Computed values

DFT-LDA gives PbTe (space group P63/mmc) a volume of 33 Å³/atom. Experimentally, PbTe (Fm-3m) has a volume of 29.18 Å³/atom (diffraction).
DFT-LDA predicts that orthorhombic NbVFe (space group Pmmn, #59) (periodic 2/2 multilayer) has a volume of 13 Å³/atom.
DFT (PBEsol) predicts that tetragonal BaPtGaGe2 (space group I4mm, #107) has a volume of 21 Å³/atom.
PET-MAD-S 1.6+D3(BJ) (machine-learned potential) predicts that SrZnPF (space group P4/nmm) has a volume of 18 Å³/atom. In the lab, SrZnPF (P4/nmm) shows a volume of 18.31 Å³/atom (diffraction).
r2SCAN meta-GGA gives orthorhombic AgAsSe (space group Pnma, #62) a volume of 26 Å³/atom.
DFT (PBEsol) predicts that Cd3Zn3S2Te4 (space group Pm) has a volume of 28 Å³/atom.
r2SCAN meta-GGA gives monoclinic YGaGe (space group P2/m, #10) (periodic 1/1 multilayer) a volume of 22 Å³/atom.
DFT (PBEsol) gives TaNb3Ni4 (space group I4mm) a volume of 14 Å³/atom.